compound; symmetry; case; expt.; method; remark; volume [Å³/atom]
HfZrO4; R-3m; at 6 GPa; -; PBEsol; -; 10
VNbCN; P3m1; -; -; LDA; -; 9
CaMg2As2; P-3m1; +1.6% biaxial strain in the (0001) plane; unstrained CaMg2As2 (P-3m1): volume = 23.26 Å³/atom (diffraction); r²SCAN; -; 24
CoCdB₂; Amm2; under 2.5 GPa; -; PBEsol; -; 11
tetragonal BaTiO₃; P4mm; under 5 GPa; BaTiO3 (P4mm) at ambient pressure: volume = 12.85 Å³/atom (diffraction); rigid-ion Morse (force field); doubtful; 12
Sn2SSe; R-3m; R-3m order with 12% unlike pairs; -; PBE; -; 27
ZrTe2; P-3m1; -0.5% biaxial strain in the (0001) plane; -; LDA; -; 28
Ta4Mo2RuCo; R-3m; -1% biaxial strain in the (0001) plane; -; PBEsol; -; 15